crystal, symmetry, case, method, result, measured
europium rhodium germanide (EuRhGe), P213, -, PBE+U, "calculated band gap on the k-point mesh, which may exceed the true gap (0 if below 0.1 eV) 0.00 eV", -
Si2CGe, R3m, +0.8% biaxial strain in the (0001) plane, PET-OMat-S (machine-learned potential), mean atomic volume 15.5 Å^3/atom, -
TiWO5, Pmc21, -, DFT-PBEsol, ΔEf -2.39 eV per atom, -
Th-Ga compound ThGa2, P6/mmm, +0.75% biaxial strain in the (0001) plane, DFT-PBEsol, mean density of states in a window of roughly ±0.2 eV centred on EF 0.229 states/eV per atom; mean Fermi velocity ⟨vF⟩ 4.292 10⁵ m/s; total energy per atom referenced to zero strain 1.330 meV/atom; avg. in-plane stress (+ = tension) 1.326 GPa, -
cubic perovskite MoCaO3, -, at 12 GPa, DFT-PBE, mean atomic volume 11.7 Å^3/atom, MoCaO3 (Pnma) at ambient pressure: volume 11.84 Å³/atom (diffraction)
MnP-type NiSi, -, -, rev-vdW-DF2, mean density of states in a window of roughly ±0.2 eV centred on EF 0.257 states/eV per atom, -
Ba3NAs, Pm-3m, +1% uniaxial strain along [111], PBE0, calculated band gap 0.87 eV, -
Ta-Cu compound TaCu, R-3m, -, PET-OMat-S (machine-learned potential), ΔEf 0.26 eV per atom, -